Crystal & Space group & System & Theory & Remark & Result & experiment \\
\hline
Zr5Pb3P & No. 193 & - & r²SCAN & - & lattice constant a 8.683 Å; lattice constant c 6.048 Å & - \\
BaNiSe2O8 & No. 148 & - & HSE06 & - & lattice constant a 5.011 Å; lattice constant c 23.00 Å & - \\
Tl4Br3At & Cmmm & Pb substituting for Tl (next to 2 At and 4 Br), 1 in 16 & r²SCAN & - & lattice constant a 9.700 Å; lattice constant b 13.60 Å; lattice constant c 4.754 Å; mean distance from the doped site to its 6 nearest neighbours 3.187 Å; change in volume per atom -0.802 % & - \\
Hg3AsS4Br & No. 186 & - & r²SCAN & - & lattice constant a 7.505 Å; lattice constant c 9.627 Å & a = 7.43, c = 9.364 Å (hexagonal) \\
B20 PtAl & P213 & Sn substituting for Pt, 1 in 16 & r²SCAN & - & lattice constant a 4.920 Å; mean distance from the doped site to its 7 nearest neighbours 2.826 Å; change in volume per atom 2.600 % & - \\
CaPtSb & No. 62 & As_Sb center, 25% As substitution & r²SCAN & - & lattice constant a 7.324 Å; lattice constant b 4.534 Å; lattice constant c 7.834 Å; mean distance from the doped site to its 4 nearest neighbours 2.654 Å; change in volume per atom -2.961 % & - \\
AlB2-type CrB2 & P6/mmm & - & PBEsol & - & lattice constant a 2.956 Å; lattice constant c 2.932 Å; density 5.511 g/cm³; mean distance to the nearest neighbour 1.888 Å; shortest distance between two atoms 1.707 Å & a = 2.97, c = 3.07 Å (hexagonal), density 5.22 g/cm³ (pycnometry) \\
CaTi2O4 & No. 63 & Mo_Ti center, 1 in every 12 substituted & r²SCAN & - & lattice constant a 3.072 Å; lattice constant b 9.765 Å; lattice constant c 10.07 Å; mean distance from the doped site to its 6 nearest neighbours 2.135 Å; change in volume per atom 1.052 % & - \\
Tl3ClBr2 & No. 12 & I_Cl center, 1 in every 5 substituted & r²SCAN & - & lattice constant a 8.141 Å; lattice constant b 14.11 Å; lattice constant c 4.685 Å; mean distance from the doped site to its 6 nearest neighbours 3.474 Å; change in volume per atom 1.600 % & - \\
A15 Cr3Rh & No. 223 & Y_Cr center, 1 in every 24 substituted & r²SCAN & doubtful & lattice constant a 4.827 Å; mean distance from the doped site to its 14 nearest neighbours 2.928 Å; change in volume per atom 16.02 % & - \\
LaRh2GaGe & No. 107 & Si_Ga center, 1 in every 5 substituted & r²SCAN & - & lattice constant a 4.225 Å; lattice constant c 10.46 Å; mean distance from the doped site to its 5 nearest neighbours 2.444 Å; change in volume per atom -0.677 % & - \\
In5Al2As7 & No. 119 & Cd_In center (site 3 of 3), 1 in every 10 substituted & r²SCAN & - & lattice constant a 4.204 Å; lattice constant c 42.34 Å; mean distance from the doped site to its 4 nearest neighbours 2.650 Å; change in volume per atom -0.068 % & - \\
Ga8TeSe3S4 & No. 8 & As_Se center (site 3 of 3), 16.7% As substitution & r2SCAN+D3(BJ) & - & lattice constant a 32.06 Å; lattice constant b 3.735 Å; lattice constant c 6.451 Å; mean distance from the doped site to its 3 nearest neighbours 2.380 Å; change in volume per atom -1.151 % & - \\
tetragonal Zr2Cu & - & - & r²SCAN & - & lattice constant a 3.220 Å; lattice constant c 11.18 Å; density 7.049 g/cm³; mean distance to the nearest neighbour 2.853 Å; shortest distance between two atoms 2.853 Å & a = 3.22, c = 11.183 Å (X-ray powder diffraction) \\
Hg3As2Cl2 & No. 2 & - & r2SCAN+D3(BJ) & - & lattice constant a 4.366 Å; lattice constant b 5.973 Å; lattice constant c 8.339 Å & - \\
Ir2Co3NiAl2 & No. 47 & - & PBEsol & - & lattice constant a 3.655 Å; lattice constant b 3.668 Å; lattice constant c 7.197 Å; density 11.60 g/cm³; mean distance to the nearest neighbour 2.562 Å; mean distance from Ni to its 12 nearest neighbours 2.577 Å & - \\